DFT results

compound & symmetry & method & result & lab value \\
\hline
type-I clathrate Br$_{4}$Ge$_{19}$P$_{4}$ & - & r²SCAN & G-modulus 58.3 GPa; modulus of elasticity in tension 139 GPa; transverse contraction ratio 0.19; crystal density 5.30 g/cm^3; bulk modulus (K) 75.9 GPa; universal anisotropic index 0.02 & - \\
CH$_{4}$O$_{7}$P$_{2}$Pu & P$\bar{1}$ & r2SCAN+rVV10 & Pugh ratio (K/G) 1.84; v$_{l}$ 4.77 km/s; speed of sound (transverse waves) 2.68 km/s; average sound velocity 2.98 km/s; θ$_{Debye}$ 403 K; κ$_{L}$,min 1.2 W/m-K & - \\
KNpO$_{5}$Zn & C2/c & r2SCAN shifted to the HSE06 gap + SOC & refractive index at 589 nm in a direction 4° from the a axis 2.14; index of refraction for b-polarized light (589 nm) 2.15; n (λ = 589 nm, E nearly ⊥ ab) 2.18 & - \\
Tutton salt Rb$_{2}$Mn(SO$_{4}$)$_{2}$·6H$_{2}$O & - & r2SCAN+U & cell volume per atom 11 Å3/atom & volume = 11.34 Å³/atom (293 K, diffraction) \\